{"formula": "trigonal ordered Sn₀.₂₅Si₀.₇₅(112̄0) slab", "sg": "P3m1", "case": "4.0 Å slab, dangling bonds saturated with H", "xc": "HSEsol", "calculated minimum direct energy gap [eV]": 3.776}
{"formula": "trigonal HgCd₂S₂Se(112̄0) slab", "sg": "P3m1", "case": "film thickness 8.5 Å", "xc": "DFT-LDA", "calculated minimum direct energy gap [eV]": 1.061}
{"formula": "4H-SiC", "xc": "PBE+D3(BJ)", "calculated minimum direct energy gap [eV]": 3.344, "measured": "SiC (cubic, F-43m): smallest direct gap = 6.0 eV (300 K)"}
{"formula": "trigonal BiTeI", "sg": "P3m1", "case": "2D sheet, 1 layer thick", "xc": "HSE06@PBE", "calculated minimum direct energy gap [eV]": 2.511, "measured": "bulk BiTeI (P-3m1): band gap = 0.38 eV"}
{"formula": "tetragonal Li₂ScInO₄(100) slab", "sg": "I4̄m2", "case": "film thickness 8.5 Å", "xc": "HSE06 hybrid DFT", "calculated minimum direct energy gap [eV]": 4.361}
{"formula": "zincblende AlSb(110) slab", "case": "film thickness 4.4 Å", "xc": "HSE06@PBE", "calculated minimum direct energy gap [eV]": 2.148, "measured": "bulk AlSb (zincblende, F-43m): smallest direct gap = 2.32 eV (77 K, optical)"}
{"formula": "MgZn4Te5", "sg": "R3m", "case": "(11-20) surface, 6.5 Å film", "xc": "DFT (PBEsol)", "calculated minimum direct energy gap [eV]": 1.909}
{"formula": "tetragonal ordered Sc₀.₇₅In₀.₂₅N(100) slab", "sg": "I4/mmm", "case": "film thickness 11.3 Å", "xc": "AM05", "calculated minimum direct energy gap [eV]": 1.163}
{"formula": "As2S3", "sg": "P21/c", "case": "sheet, 2 layers", "xc": "HSE06@PBE", "calculated minimum direct energy gap [eV]": 2.792, "measured": "bulk As2S3 (phase not stated): smallest direct gap = 2.9 eV (single crystal, 10 K, strong direct-transition edge, optical absorption)"}
{"formula": "rhombohedral AsSbSe₂Te", "sg": "R3m", "case": "2D sheet, 1 layer thick", "xc": "HSE06@PBE", "calculated minimum direct energy gap [eV]": 1.341}
{"formula": "tetragonal SrTiO3", "sg": "I4/mcm", "xc": "DFT (PBEsol)", "calculated minimum direct energy gap [eV]": 1.973, "measured": "band gap = 3.2 eV (single crystal, 4.2 K, spectroscopic ellipsometry)"}
{"formula": "tetragonal ZrO₂(100) slab", "sg": "P4₂/nmc", "case": "film thickness 3.6 Å", "xc": "HSE06@PBE", "calculated minimum direct energy gap [eV]": 5.549, "measured": "ZrO2 (tetragonal, P42/nmc): smallest direct gap = 5.87 eV (film, nanostructure, 5 nm layers in Al2O3 nanolaminate, Al2O3 absorption subtracted, optical transmission and reflection)"}
{"formula": "rhombohedral In₂S₃(112̄0) slab", "sg": "R3̄", "case": "film thickness 9.7 Å", "xc": "HSE06 hybrid DFT", "calculated minimum direct energy gap [eV]": 2.186, "measured": "bulk In2S3 (β, I41/amd): smallest direct gap = 2.03 eV (300 K, optical)"}
{"formula": "monoclinic Ga₂AlPAs₂(010) slab", "sg": "Cm", "case": "film thickness 5.9 Å", "xc": "r2SCAN meta-GGA", "calculated minimum direct energy gap [eV]": 1.016}
{"formula": "tetragonal LiBeAs", "sg": "P4/nmm", "xc": "DFT (PBEsol)", "calculated minimum direct energy gap [eV]": 1.277}
{"formula": "monoclinic ordered In₀.₅Ga₀.₅S₀.₇₅Te₀.₂₅", "sg": "Cm", "case": "2D sheet, 1 layer thick", "xc": "HSE06@PBE", "calculated minimum direct energy gap [eV]": 1.891}